Formula; Symmetry; Case; Method; Calculated E_gap [eV]; expt.
tetragonal strontium disilicide; I4/mmm, no. 139; -; r2SCAN; 0.00; SrSi2 (P4132): band gap = 0.04 eV (infrared optical conductivity)
TaWS4; P-6m2; -1.5% biaxial strain in the (0001) plane; LDA; 0.00; -
1T-platinum diselenide; -; (0001) biaxial strain, ε∥ = +2.4%, ε⊥ = 0; PBE+D3(BJ); 0.00; PtSe2 (1T, P-3m1): band gap = 0.62 eV (film, bilayer, scanning tunneling spectroscopy)
trigonal Pb2MgS2Se; P3m1, no. 156; -; PBE; 0.45; -
monoclinic GaAl3Sb2As2; Pm, no. 6; +1% uniaxial strain parallel to [010]; PBEsol; 0.29; -
rhombohedral CoPdSi4; R-3m, no. 166; -; AM05; 0.00; -
rhombohedral Ag2TaNbO6; R3, no. 146; -; PBE0@PBE; 4.35; -
cubic copper(I) sulfide; Pn-3m, no. 224; (001)-plane biaxial strain: +1.5%; r2SCAN+D4; 1.46; Cu2S (P21/c): band gap = 1.2 eV (p-type)
InAlP2; P-4m2; -; HSE06; 2.31; Al0.5In0.5P (alloy, F-43m): smallest direct gap = 2.69 eV (film, 5 K)
tetragonal SrTi2HfO6; P4/mmm, no. 123; -; LDA; 0.00; -
silicon clathrate VIII; -; uniaxial strain ∥ [001]: +3.6%, transverse dimensions constant; GFN1-xTB (tight binding); 0.80; unstrained Si (crystalline, Fd-3m): band gap = 1.1 eV
monoclinic Sn3Ge2SiN8; Pm, no. 6; -0.75% uniaxial strain parallel to [100]; HSE06@PBE; 2.00; -
rhombohedral cadmium metasilicate; R-3, no. 148; under an applied pressure of 2 GPa; PBEsol; 2.27; CdSiO3 (P21/c) at ambient pressure: band gap = 5.1 eV (powder, 10 K, synchrotron UV-VUV luminescence excitation edge)
O3-NaScO2; -; (0001)-plane biaxial strain: +1.5%; GW (G₀W₀@PBEsol); 6.49; -
PbGe2SeTe2; P3m1; -; WC; 0.47; -
orthorhombic Be3ZnO4; Amm2, no. 38; +0.75% uniaxial strain parallel to [010]; GW (G₀W₀@PBE); 5.89; -